formula & space group & case & functional & remark & result & experiment \\
\hline
ordered Hf$_{0.25}$Zr$_{0.75}$O$_{2}$ & No. 38 & neutral O vacancy defect (site 5 of 6), 24-site supercell & GGA-PBEsol & - & maximum atomic displacement in the host lattice 0.078 Å & - \\
Al4Sb3P & P-43m & - & GGA-PBE & - & a-axis length 6.044 Å & - \\
WCu & No. 123 & (110) slab, 3.7-Å-thick slab & GGA-PBE & - & calculated band gap 0.00 eV & - \\
MnCoAlSi & No. 216 & substitutional As on the Si site, substitution level 1/8 & MACE-MPA-0 (machine-learned potential) & - & substitution energy E$_{sub}$ 1.37 eV & - \\
HfSnS$_{2}$Se$_{2}$ & No. 6 & two-dimensional (2D) nanosheet, layer number N = 1 & HSE06 & - & calculated E$_{g}$^dir 1.085 eV & - \\
SrAl4 & I4/mmm & (100) surface, 8.8 Å film & MACE-MPA-0 (machine-learned potential) & - & surface energy 0.85 J/m² & - \\
Sn2SSe & R-3m & (11-20) surface, 4.1 Å film & GGA-PBEsol & - & surface energy 0.21 J/m² & - \\
CaF2-type NiSi$_{2}$ & - & (110) slab, 5.8-Å-thick slab & GGA-PBEsol & - & work function Φ 5.04 eV & NiSi2 (Fm-3m): work function 5.03 eV \\
ordered PbZr$_{0.5}$Ti$_{0.5}$O$_{3}$ & No. 99 & - & GGA-PBEsol & - & a-axis length 5.634 Å; c-axis lattice parameter 4.264 Å; crystal density 7.968 g/cm3; mean distance to the closest neighbouring atom 2.038 Å; Zr–neighbour distance averaged over the 6 closest atoms 2.101 Å & - \\
cubic SrTiO$_{3}$ & - & - & RPBE & - & volume 12.5 Å3/atom & volume 11.91 Å³/atom (diffraction) \\
Cd$_{2}$AsCl & No. 160 & substitutional S on the As site, +2.4% biaxial strain in the (0001) plane (indexed on the ordered cell), 25% S doping & GGA-PBEsol & - & a-axis length 4.509 Å; c-axis lattice parameter 19.89 Å; mean dopant–neighbour distance over the 4 closest atoms 2.612 Å; ΔV$_{atom}$/V$_{atom}$ -0.449 % & - \\
TaWGe2Si2 & C2/m & (100) surface, 4.1 Å film & GGA-PBE & - & mean distance to the closest neighbouring atom 2.563 Å; distance between the top and bottom atomic planes of the slab 3.117 Å; shortest interatomic distance 2.527 Å & - \\
LiPd & No. 187 & (11-20) slab, 6.9-Å-thick slab & LDA (VWN) & doubtful: it includes the strain energy of another functional's geometry & surface energy 1.50 J/m² & - \\
FeB-type HfSi & No. 62 & (100) slab, 13.7-Å-thick slab & LDA & - & DOS within ~0.2 eV of E$_{F}$ 0.523 states/eV per atom & - \\
NiSi & - & (001)-cut slab, approximately 11 Å thick & optB88-vdW & - & DOS within ~0.2 eV of E$_{F}$ 0.391 states/eV per atom & - \\
FeCo$_{8}$Se$_{3}$S$_{5}$ & No. 107 & - & PET-OMat-S (machine-learned potential) & - & volume 14.9 Å3/atom & - \\
Si$_{4}$GeC$_{3}$ & No. 215 & substitutional P on the Ge site, substitution level 1/4 & r2SCAN+rVV10 & - & DOS within ~0.4 eV of E$_{F}$ 0.042 states/eV per atom & - \\
thenardite (Na$_{2}$SO$_{4}$) & - & (001) slab, 6.2-Å-thick slab & GGA-PBE & - & E$_{vac}$ − E$_{CBM}$ 2.38 eV & - \\
ordered GaP$_{0.5}$As$_{0.25}$Sb$_{0.25}$ & No. 160 & substitutional Si on the As site, substitution level 1/4 & MACE-MPA-0 (machine-learned potential) & - & substitution energy E$_{sub}$ 0.87 eV & - \\
HfSnO$_{4}$ & No. 65 & (100) slab, 10.3-Å-thick slab & LDA & - & ionization energy 7.63 eV & - \\
ScTaB$_{4}$ & No. 47 & -1.5% in-plane biaxial strain, (001)-oriented (hexagonal parent {10-10}) & GGA-PBE & - & a-axis length 3.053 Å; unit-cell parameter b 3.344 Å; c-axis lattice parameter 5.401 Å & - \\
Pt$_{3}$Al & No. 127 & - & revPBE & - & DOS within ~0.4 eV of E$_{F}$ 0.543 states/eV per atom & - \\
C15 ZrZn$_{2}$ & - & substitutional Y on the Zr site, substitution level 1/8 & r²SCAN & - & a-axis length 7.383 Å; mean dopant–neighbour distance over the 16 closest atoms 3.130 Å; ΔV$_{atom}$/V$_{atom}$ 1.519 % & - \\
WSSe & - & neutral S vacancy in a sheet, 36-atom cell & r²SCAN & - & height difference Δz between the highest and lowest atoms 3.344 Å; mean outward NN displacement Δr around the defect -0.030 Å; maximum atomic displacement in the host lattice 0.097 Å & - \\
β-Si$_{3}$N$_{4}$ & - & (0001) slab, 7.3-Å-thick slab & TPSS & - & calculated E$_{g}$^dir 2.061 eV & bulk Si3N4 (Fd-3m): band gap 5.05 eV \\
PtNiGeSi & No. 31 & (100) slab, 7.0-Å-thick slab & GGA-PBE & - & DOS within ~0.2 eV of E$_{F}$ 0.470 states/eV per atom & - \\
InAs & - & (110) film, about 9 Å thick, with N for the outermost As & HSE06@PBE & doubtful: the gap is so narrow that the bands may be crossed or inverted & calculated E$_{g}$^dir 0.102 eV & - \\
layered LiNbO$_{2}$ & - & (11-20) slab, 7.2-Å-thick slab & SevenNet-l3i5 (machine-learned potential) & - & surface energy 1.92 J/m² & - \\
PtSeTe & No. 156 & two-dimensional (2D) nanosheet, 4 monolayers & PBE+D3(BJ) & - & DOS within ~0.2 eV of E$_{F}$ 0.306 states/eV per atom & - \\
NiFeSb & No. 160 & substitutional Ag on the Ni site, substitution level 1/8 & GGA-PBEsol & - & calculated HOMO-LUMO gap 0.000 eV & - \\
CoAgIr & Imm2 & (100) surface, 4.0 Å film & GGA-PBE & - & total magnetic moment per atom 0.90 μ_B/atom & - \\
LiGaS$_{2}$ & - & (11-20)-cut slab, about 8 Å thick, orientation given in the ordered crystal's axes, with oxygen in place of the outermost sulfur & PBE+D3(BJ) & - & E$_{vac}$ − E$_{CBM}$ 3.48 eV & - \\